DFT results

| compound | symmetry | case | theory | remark | calculated electronic band gap [eV] | experimental value |
|---|---|---|---|---|---|---|
| TiSnS2Se2 | P-3m1 | - | B3PW91 | doubtful | 1.1 | - |
| Cs$_2$GeBr$_4$ | I4/mmm | - | HSE | - | 1.8 | - |
| TaTe2 | R3m | at 6 GPa | HSE12s | - | 0.0 | TaTe2 (C2/m) at ambient pressure: band gap = 0 eV (metallic, no gap) |
| SnZrHf$_2$O$_8$ | P$\bar{4}$2m | - | HSE | - | 5.7 | - |
| Sc$_2$SrO$_4$ | Ama2 | - | r2SCANh | - | 4.8 | - |
| α-cristobalite SiO2 | P41212 | - | HSE | - | 7.4 | SiO2 (phase not stated): band gap = 9.0 eV (indirect) |
| HfSe3 | Cmcm | +0.5% biaxial strain in the (010) plane | HSE06+D3 | - | 0.9 | unstrained HfSe3 (ZrSe3 type, P21/m): optical gap = 1.02 eV (diffuse reflectance spectroscopy) |
| CsRbO2 | C2/c | on the lattice of CsKO2 | HSE | - | 3.6 | - |